Computed values

Formula; Symmetry; System; Method; Calculated band gap [eV]; lab value
HfCo₂Be; Fm3̄m; -; r2SCAN; 0.00; -
minrecordite CaZn(CO₃)₂; -; -; an optimally tuned hybrid with spin-orbit coupling; 8.02; -
CsTlSn2Te6; P1; -; HSE06; 1.42; -
alpha-BeI2; Ibam; -; HSE06; 4.78; -
h-LiBH₄; -; -; DD-RSH-CAM; 10.65; -
ThCr2Si2-type KNi2Se2; I4/mmm; -; PBE; 0.00; band gap = 0 eV (metallic, no gap)
Cs₂KAsF₆; Fm3̄m; -; HSE06; 5.97; -
MnNb₂S₄; Pc; -; HSE06+D3; 0.88; -
BaRhN; P6₃/mmc; no spin; r2SCAN+rVV10; 0.00; -
NaZn₄Sb₃; P6₃/mmc; -; r2SCAN+rVV10; 0.00; -
LiCo₂F₆; P1; -; r2SCAN+U; 1.03; -
MnVO₄; C2/m; -; r2SCAN+U+rVV10; 1.15; -
MgPd₂Ga; Fm3̄m; -; r2SCAN; 0.00; -
K₂BaMgSb₂; Pmc2₁; -; HSE06; 1.15; -
LiLuF4; I41/a; -; an optimally tuned hybrid with spin-orbit coupling; 13.31; band gap = 11.0 eV (scheelite)
K₂AgPdF₅; P4/mmm; -; HSE06; 1.72; -